DFT results

zinc-blende boron arsenide, -1.6% biaxial strain in the (001) plane
functional: DFT (PBE)
volume: 13.7 Å³ per atom
experiment: unstrained BAs (F-43m): volume 13.63 Å³/atom (diffraction)

rhombohedral Sn3Si7 in R3m, -0.8% biaxial strain in the (0001) plane
functional: PET-OMat-S (machine-learned potential)
volume: 24.4 Å³ per atom

orthorhombic In6AlAs4Sb3 in Imm2
functional: PBE+D3(BJ)
volume: 30.6 Å³ per atom

Sn2Pb3Si3 in R3m
functional: DFT-LDA
volume: 30.5 Å³ per atom